## HfTi3N4 in Cmmm
hybrid DFT (HSE06) results
calculated bandgap: 0.00 eV

## KPd2GaSe4 in P4/nmm
hybrid DFT (HSE06) results
calculated bandgap: 1.08 eV

## BaTeCl in Cmce, #64
hybrid DFT (HSE06) results
calculated bandgap: 1.51 eV

## YPtNbO6 in P-31c, #163
DFT (r2SCAN) results
calculated bandgap: 2.58 eV

## Cs2GaTaSe4S in C2, start: r²SCAN
GW (G0W0@r²SCAN) results
calculated bandgap: 1.41 eV

## CsZn4As3 in P4/mmm, #123
G0W0 with spin-orbit coupling results
calculated bandgap: 0.67 eV

## Ba4Sr4Y4Al3SiO17N2F in Cm
hybrid DFT (HSE06) results
calculated bandgap: 3.86 eV

## Y2GeTe4 in R-3m
r²SCAN+D4 results
calculated bandgap: 1.41 eV

## Sr24RuSi8O7 in P-1, #2
hybrid DFT (HSE06) results
calculated bandgap: 0.81 eV

## Sr5CaCu12Si6Se24 in C2
r²SCANh results
calculated bandgap: 1.82 eV

## CsYSeS in P21/m, #11
hybrid DFT (HSE06) results
calculated bandgap: 2.81 eV

## pyrite-type ZnS2
DD-r²SCANH with spin-orbit coupling results
calculated bandgap: 2.68 eV
experimental value: band gap = 2.7 eV

## Li2MgNi3O8 in R-3m, #166
hybrid DFT (HSE06) results
calculated bandgap: 2.70 eV

## BiAlTeO6 in P-31c, #163
hybrid DFT (HSE06) results
calculated bandgap: 3.76 eV

## SnP4O11 in C2/m, #12
hybrid DFT (HSE06) results
calculated bandgap: 5.60 eV

## Zn2PCl in I-42d
hybrid DFT (HSE06) results
calculated bandgap: 2.97 eV

## Al12C5S8 in I-4
r²SCAN+rVV10 results
calculated bandgap: 2.25 eV

## MgZnO2 in Fd-3m
G0W0 with spin-orbit coupling results
calculated bandgap: 5.38 eV
experimental value: Mg0.5Zn0.5O (alloy): band gap = 4.5 eV (film)

## Zr2Nb3AlGeSi2 in P41
DFT (r2SCAN) results
calculated bandgap: 0.00 eV

## Pb8Zr7TcO23F in P1, #1
hybrid DFT (HSE06) results
calculated bandgap: 1.52 eV

## Cr2Zr2TiO12 in C2/c, #15
hybrid DFT (HSE06) results
calculated bandgap: 3.21 eV

## HfW2O8 in P213
hybrid DFT (HSE06) results
calculated bandgap: 5.52 eV

## V2Si4O13 in P1, #1
hybrid DFT (HSE06) results
calculated bandgap: 4.94 eV

## CsAgIn2O4 in P-3m1, #164
r²SCANh results
calculated bandgap: 2.13 eV

## RbNaDy2O4 in P63mc, #186
hybrid DFT (HSE06) results
remark: 4f levels left out
calculated bandgap: 5.27 eV

## La2Se2S in Pnma, #62
hybrid DFT (HSE06) results
calculated bandgap: 1.10 eV

## ordered Cd0.2Zn0.8Se in I-4, #82
hybrid DFT (HSE06) results
calculated bandgap: 2.24 eV
experimental value: Cd0.2Zn0.8Se (alloy, zincblende, F-43m): band gap = 2.37 eV (film, 300 K, spectroscopic ellipsometry)

## InTaO3 in Fd-3m, #227
hybrid DFT (HSE06) results
calculated bandgap: 0.00 eV

## chalcopyrite BeSiAs2 in I-42d
B3LYP results
calculated bandgap: 2.30 eV

## ilmenite NaSbO3 in R-3
G0W0 with spin-orbit coupling results
calculated bandgap: 5.66 eV
experimental value: band gap = 3.6 eV (ilmenite)

## Li2CaO2 in P-3m1, #164
DD-r²SCANH results
calculated bandgap: 8.17 eV

## HgSc2S4 in Fd-3m
r²SCAN+rVV10 results
calculated bandgap: 0.51 eV